Compound; Space group; Case; measured; Theory; Remark; Result
InGa₂NAs₂; P3m1; -; -; PBEsol; -; formation energy -0.1 eV per atom
Pb₄Mg₄S₇Se; Cm; -; -; PBEsol; -; volume 27 Å³ per atom
Co₃Fe₂Ni; Pmm2; -; -; MEAM (force field); without LO-TO splitting; highest zone-center phonon frequency 292 cm⁻¹
Zn2AsI; R3m; -; -; r2SCAN+D3(BJ); doubtful: it includes the strain energy of another functional's geometry; formation energy -0.4 eV per atom
WMoN₂; Pmm2; -; -; SevenNet-0 (machine-learned potential); without LO-TO splitting; highest zone-center phonon frequency 508 cm⁻¹
α-quartz SiO2; P3221; -; bulk modulus = 37 GPa (quartz, adiabatic); MACE-MPA-0 (machine-learned potential); -; bulk modulus 35 GPa
Cu₆InBi; Pmm2; -; -; SCAN; -; calculated band gap 0.0 eV
Ge₂Si₉C; P3m1; -0.8% biaxial strain in the (0001) plane; -; GFN1-xTB (tight binding); -; "density of states within about 0.4 eV of the Fermi level 0.151 states/eV per atom; energy relative to the unstrained cell 1.588 meV/atom; mean in-plane stress, positive in tension -1.567 GPa"
B1 zinc telluride; -; -; ZnTe (F-43m): volume = 28.22 Å³/atom (diffraction); PBE; -; volume 24 Å³ per atom
BaCdBiF; P4/nmm; +1% uniaxial strain along [001]; -; r2SCAN; -; lowest optical phonon at the zone centre (negative if imaginary) 35.87 cm⁻¹
TlI-type tin monosulfide; -; +1.2% uniaxial strain along [001]; unstrained SnS (orthorhombic, Pnma): hole mass = 0.95 m_e (density-of-states); LDA; -; "hole mass (harmonic mean over directions) 0.116 m_e; energy relative to the unstrained cell 0.760 meV/atom; uniaxial stress, positive in tension 0.880 GPa"
SnPbCd₂Zn₄Te₈; Pm; +1.2% biaxial strain in the (010) plane; -; r2SCAN; -; volume 33 Å³ per atom
SnHf₅N₈; R3̄m; -; -; MACE-MPA-0 (machine-learned potential); -; formation energy -1.3 eV per atom
Ta₆CN₂; P312; -; -; SevenNet-0 (machine-learned potential); -; formation energy -0.8 eV per atom
GaInO₃; R3̄c; -; -; PBE; -; "lattice constant a 5.381 Å; lattice constant c 13.40 Å; density 6.893 g/cm³; mean distance to the nearest neighbour 2.023 Å"
B₂NSb; R3m; -; -; PBE; -; "density 5.312 g/cm³; mean distance to the nearest neighbour 1.790 Å; lattice constant a 3.253 Å; lattice constant c 16.11 Å; mean distance from the Sb site to its 4 nearest neighbours 2.195 Å"
H₄NF phase I; -; -0.5% biaxial strain in the (0001) plane; -; LDA; -; mean electron effective mass 0.62 electron masses
In3GaPSb3; Amm2; -; -; PET-MAD-S 1.6 (machine-learned potential); -; lowest optical phonon at the zone centre (negative if imaginary) 37.38 cm⁻¹
CoCl2; P-3m1; -; CoCl2 (R-3m): optical gap = 3.35 eV (single crystal, charge-transfer absorption edge); LDA+U; -; calculated band gap 2.1 eV
CuCo2BiO4; C2/m; -; -; LDA; -; formation energy -1.0 eV per atom
molybdenum mononitride; P6₃/mmc; -4.5% uniaxial strain along [0001]; unstrained MoN (P63mc): volume = 10.01 Å³/atom (diffraction); PET-OMAD-S (machine-learned potential); -; volume 10 Å³ per atom
LiCoMn₃O₈; R3̄m; -; -; r2SCAN; -; largest spin moment on one atom 2.950 μB
BaSr₂Ru₃O₉; P4/mmm; -1% biaxial strain in the (100) plane; -; MACE-MPA-0 (machine-learned potential); -; "energy relative to the unstrained cell 1.755 meV/atom; mean in-plane stress, positive in tension -2.213 GPa"
VPdSi; P-62m; -; -; PET-OMat-S (machine-learned potential); not the ground state; formation energy -0.5 eV per atom